Computed values

Calculations on KC2N2I [C2/m] (+1% uniaxial strain along [010]) with r2SCAN yield a longest distance from K to its first shell of neighbours of 2.916 Å.
With LDA, we obtain for BaAl4 [I4/mmm] (+0.75% biaxial strain in the (001) plane) a density of states within about 0.2 eV of the Fermi level of 0.300 states/eV per atom.
Calculations on SrCaCo4C4 [I422] (on the lattice of SrCaCo4N4) with HSE06 yield a density of states within about 0.2 eV of the Fermi level of 0.292 states/eV per atom.
With PET-OMat-S (machine-learned potential), we obtain for V2Se3 [R-3] a lowest optical phonon at the zone centre (negative if imaginary) of -104.3 cm⁻¹.
With HISS+SOC, we obtain for Ta4Se3S5 [R3m] (remark: doubtful: it includes the strain energy of another functional's geometry) an energy relative to the Cm order with 58% unlike pairs of 3.391 meV/atom.
Calculations on Sn8GeSi7 [P-4] with r2SCAN yield a volume of 27.1 Å³ per atom.
In the lab, unstrained InSb (zinc blende, F-43m) shows a band gap of 0.24 eV. With HSE06, we obtain for wurtzite InSb (+3.38% shear strain between [11-20] and [0001]) a computed smallest direct gap of 0.302 eV.
Calculations on VNb2S3Se3 [P3m1] (on the lattice of TaNb2S3Se3) with r2SCAN+D3(BJ) yield a computed band gap of 0.00 eV.
As measured, Mo0.5W0.5S2 (alloy, P63/mmc) has a smallest direct gap of 1.86 eV (300 K, A exciton transition energy, exciton binding not added). Calculations on WMoS4 [Cm] with r2SCAN+rVV10 yield a computed smallest direct gap of 1.776 eV.
Calculations on Y6Ga2O [Fm-3m] with LAK yield a computed band gap of 0.00 eV.
Calculations on TiCo [Pm-3m] (-2% biaxial strain in the (110) plane) with MACE-MPA-0 (machine-learned potential) yield a volume of 13.0 Å³ per atom.
With optB88-vdW, we obtain for Ca2N [R-3m] (remark: doubtful: it includes the strain energy of another functional's geometry) a formation energy of -0.99 eV per atom.